Simulation summary

ordered Ta0.5Nb0.5P [Imm2], ε_biax = +1% in the (001) plane / rev-vdW-DF2 / theoretical band gap 0.0 eV
ordered Ga0.75Al0.25N [P3m1], ε_biax = -2.4% in the (10-10) plane / PBE / theoretical band gap 2.6 eV [measured: Ga0.75Al0.25N (alloy, amorphous): optical gap = 4.1 eV (film, from transmission cutoff near 300 nm, UV-visible transmission)]
Al2Pb [Fm-3m] / r²SCAN / theoretical band gap 0.0 eV
YMo4N5 [P4/mmm], +3% uniaxial strain along [001] / LAK / theoretical band gap 0.0 eV
BiSbTe3 [R3m] / HSE06 / theoretical band gap 0.6 eV
Ca2TiSnO6 [Amm2] / HSEsol / theoretical band gap 4.3 eV
Ag3AlGa2S3Se3 [Cm] / HSE06 / theoretical band gap 0.0 eV
IrCo2PtSi4 [Pm] / LDA / theoretical band gap 0.0 eV
YScO3 (yttrium scandate) [P3m1] / GW (G0W0 from PBE) / theoretical band gap 5.6 eV [measured: YScO3 (amorphous): band gap = 6.0 eV (film)]
In3GaS4 [Cm], on the lattice of In3GaSe4 / HSE06@PBE / theoretical band gap 1.1 eV
diamond (carbon), -1% uniaxial deformation along [001] / HSE06@PBE / theoretical band gap 5.0 eV [measured: unstrained C (diamond, Fd-3m): band gap = 5.5 eV]
LiMnAs [P4/nmm] / PBEsol / theoretical band gap 0.0 eV
GeCO4 [Cc] / PBE / theoretical band gap 3.5 eV
Mg2As2O7 [C2/m], on the lattice of Cd2As2O7 / PBE / theoretical band gap 2.2 eV
MoTiTe4 [P4/mmm] / HSE06 / theoretical band gap 0.0 eV
Ag5BiS4Cl2 [Amm2] / PBEsol (remark: doubtful: the gap is so narrow that the bands may be crossed or inverted) / theoretical band gap 0.1 eV
Cs2SnBr3I3 [R3m], +2% biaxial (11-20) strain at constant perpendicular cell length / HSE06@PBE / theoretical band gap 1.5 eV [measured: unstrained Cs2SnBr3I3 (cubic, Fm-3m): band gap = 1.43 eV]
CuInTe2 [I-42d] / r²SCAN / theoretical band gap 0.4 eV [measured: band gap = 0.95 eV]
Ga2B2N3Sb [Amm2], keeping the Al2B2N3Sb lattice / PBE / theoretical band gap 0.0 eV
SnPb4SSe4 [C2/m] / optB88-vdW / theoretical band gap 0.3 eV
Li2TaTe2 [P-4m2] / rSCAN / theoretical band gap 0.0 eV
AlB3Sb4 [P-43m], under +6.75% shear between [001] and [110] / r²SCAN / theoretical band gap 0.0 eV
ordered Zr0.5Ti0.5Mo2N3 [P-3m1] / PW91 / theoretical band gap 0.0 eV
hexagonal nickel(II) telluride, ε_biax = -1% in the (0001) plane / LDA / theoretical band gap 0.0 eV